Calculated properties

According to GGA-PBEsol, mixed-valence perovskite AuCl<sub>3</sub>Cs (remark: without LO-TO splitting) has a top zone-centre optical mode of 335 1/cm.

At the r²SCAN level, gamma titanium monoaluminide (remark: without LO-TO splitting) shows a top zone-centre optical mode of 310 1/cm.

According to PET-OMAD-S (machine-learned potential), HgCdSe2 [R3m] (remark: without LO-TO splitting) has a top zone-centre optical mode of 180 1/cm.

According to optB88-vdW, antifluorite dimagnesium stannide [Fm-3m] ((001)-plane biaxial strain: -1.5%) (remark: without LO-TO splitting) has a top zone-centre optical mode of 240 1/cm. In the lab, unstrained Mg2Sn (antifluorite, Fm-3m) shows a highest zone-centre phonon of 221 cm⁻¹ (ceramic, 300 K, Raman spectroscopy).

At the GGA-PBEsol level, lanthanum scandium oxide [P-6m2] (remark: without LO-TO splitting) shows a top zone-centre optical mode of 648 1/cm.

At the MACE-MPA-0 (machine-learned potential) level, beta-brass (CuZn) [Pm-3m] (-1% biaxial strain in the (111) plane) (remark: without LO-TO splitting) shows a top zone-centre optical mode of 201 1/cm.

According to PET-MAD-S 1.6 (machine-learned potential), IrScSi<sub>3</sub> [I4mm] (remark: without LO-TO splitting) has a top zone-centre optical mode of 478 1/cm.

At the GGA-PBEsol level, Mo<sub>2</sub>NbW [Cmmm] (remark: without LO-TO splitting) shows a top zone-centre optical mode of 253 1/cm.

According to r²SCAN, Mo<sub>3</sub>N<sub>4</sub>Ti [Pm-3m] (remark: without LO-TO splitting) has a top zone-centre optical mode of 445 1/cm.

According to GGA-PBE, AsCHfZr [P4/mmm] (remark: without LO-TO splitting) has a top zone-centre optical mode of 372 1/cm.

According to GGA-PBE, B3 zinc monoxide (+2.4% biaxial strain in (001), no Poisson relaxation) (remark: without LO-TO splitting) has a top zone-centre optical mode of 333 1/cm. In experiments on unstrained ZnO (P63mc), the highest zone-centre phonon is 551.7 cm⁻¹ (single crystal, 10 K, inelastic neutron scattering).

According to r²SCAN, B2 CuSc (remark: without LO-TO splitting) has a top zone-centre optical mode of 193 1/cm.

According to PET-OMAD-S (machine-learned potential), Al<sub>2</sub>LiRu [Fm-3m] (remark: without LO-TO splitting) has a top zone-centre optical mode of 448 1/cm.

According to RPBE, B2 RuZr [Pm-3m] (remark: without LO-TO splitting) has a top zone-centre optical mode of 176 1/cm.

According to GGA-PBEsol, RuPtAgAl [F-43m] (remark: without LO-TO splitting) has a top zone-centre optical mode of 255 1/cm.

According to DFT-LDA, hcp elemental magnesium [P6<sub>3</sub>/mmc] (at 0.5 GPa) (remark: without LO-TO splitting) has a top zone-centre optical mode of 264 1/cm. In the lab, Mg (hcp, P63/mmc) at ambient pressure shows a highest zone-centre phonon of 7.23 THz (290 K, Γ3+ mode, from force-constant fit to measured phonon data).